DFT results

| Compound | Space group | System | Theory | Remark | Result | expt. |
|---|---|---|---|---|---|---|
| alpha-CO | P213 | at 1.5 GPa | PET-OMat-S+D3(BJ) (machine-learned potential) | - | lowest zone-center optical phonon frequency (negative if imaginary) 96.17 cm^-1 | - |
| monoclinic Ta$_{6}$C$_{5}$ | C2/m | - | HSEsol | - | N(E) within ~0.4 eV of E$_{F}$ 0.266 states/eV per atom | - |
| orthorhombic Al$_{3}$P$_{2}$As | C222 | - | PBEsol | - | ε$_{s}$ 10.9 | - |
| monoclinic Cu$_{2}$Ag$_{5}$ | C2/m | lattice fixed to that of Pt$_{2}$Ag$_{5}$ | HSEsol+SOC | - | theoretical bandgap 0.00 eV | - |
| Ti2Mo2CN3 | Imm2 | - | r2SCAN | - | heat of formation -0.96 eV/atom | - |
| monoclinic TiRu$_{2}$Al$_{3}$ | Pm | - | r2SCAN+SOC | - | average volume per atom 14.7 A^3/atom | - |
| orthorhombic Sc$_{2}$HfN | Immm | - | v2-sregTM | - | N(E) within ~0.2 eV of E$_{F}$ 0.794 states/eV per atom; Fermi-surface average of v$_{F}$ 2.738 10⁵ m/s | - |
| RuRhAl2 | Fm-3m | - | r2SCAN | - | electron-phonon resistivity at 300 K 2.7 micro-ohm cm | - |
| CuRhO2 | P63/mmc | - | r2SCAN | - | lowest zone-center optical phonon frequency (negative if imaginary) 42.33 cm^-1; average κ$_{L}$ at 300 K 67.69 W m⁻¹ K⁻¹; phonon thermal conductivity perpendicular to the c-axis at 300 K 69.05 W m⁻¹ K⁻¹; lattice thermal conductivity parallel to c (300 K) 64.96 W m⁻¹ K⁻¹; mean κ$_{lat}$ of the monoisotopic crystal at T = 300 K 69.22 W m⁻¹ K⁻¹ | - |
| orthorhombic TiGa | Pnma | - | HSE06 | - | average volume per atom 15.6 A^3/atom | - |
| tetragonal MgZr$_{2}$Au | P4mm | - | r2SCAN | - | mass density 7.937 g/cm³; average distance from each atom to its closest neighbor 2.934 Å; unit cell dimension a 3.227 Å; c 8.109 Å; mean Au-site bond distance (CN = 8) 2.892 Å | - |
| trigonal Al$_{3}$As$_{2}$Sb | P3m1 | - | LDA | - | average volume per atom 24.3 A^3/atom | - |
| rhombohedral tungsten ditelluride (WTe$_{2}$) | R3m | - | GW (G0W0 from HSE06) | - | theoretical bandgap 1.35 eV | WTe2 (1T' monolayer, Pmn21): band gap = 0.06 eV (monolayer, film, doped, ARPES) |
| BeAg2GeS4 | I-4 | sheared by +3.38% between the [110] and [001] axes | mBEEF | - | strain-induced change in total energy 2.128 meV per atom; stress in shear 1.034 GPa | - |
| tetragonal WRu$_{3}$AlGa | I4/mmm | - | r2SCAN | - | N(E) within ~0.4 eV of E$_{F}$ 0.505 states/eV per atom; highest Γ-point phonon frequency of the simulation cell 327.0 cm^-1 | - |
| rhombohedral Ir$_{4}$As$_{4}$Se$_{3}$S | R3 | - | PET-OMAD-S (machine-learned potential) | without LO-TO splitting | highest phonon wavenumber at q = 0 (without LO–TO splitting) 338 cm^-1 | - |
| tetragonal Cs$_{2}$Li$_{2}$SeTe | P4mm | - | mBJ | doubtful | conduction-band effective mass 0.72 mₑ | - |
| monoclinic LuHTeSe | Pm | - | r2SCAN+D3(BJ) | - | reciprocal of the direction-averaged inverse hole effective mass 0.336 mₑ | - |
| tetragonal MgSc$_{3}$Ru$_{2}$ | P4/mmm | - | PET-OMat-S (machine-learned potential) | - | lowest zone-center optical phonon frequency (negative if imaginary) 78.37 cm^-1 | - |
| orthorhombic Zr$_{2}$CrPt | Cmmm | - | BLYP | - | theoretical bandgap 0.00 eV | - |
| orthorhombic CsRbPdF$_{4}$ | Pmmm | - | LC-ωPBE | without LO-TO splitting | highest phonon wavenumber at q = 0 (without LO–TO splitting) 522 cm^-1 | - |
| triclinic Sc$_{2}$TeSe$_{3}$ | P1 | - | r2SCAN | - | highest Γ-point phonon frequency of the simulation cell 281.9 cm^-1; ΔH$_{mix}$ relative to ScSe$_{2}$ (C2/m) and ScTe$_{2}$ (C2/m) 16.18 meV per atom | - |
| orthorhombic PbSi$_{7}$C$_{2}$Ge$_{6}$ | Imm2 | - | r2SCAN+rVV10 | - | N(E) within ~0.4 eV of E$_{F}$ 0.192 states/eV per atom | - |
| trigonal HfPtS$_{3}$Te | P3m1 | - | optB88-vdW | - | lowest zone-center optical phonon frequency (negative if imaginary) 17.37 cm^-1 | - |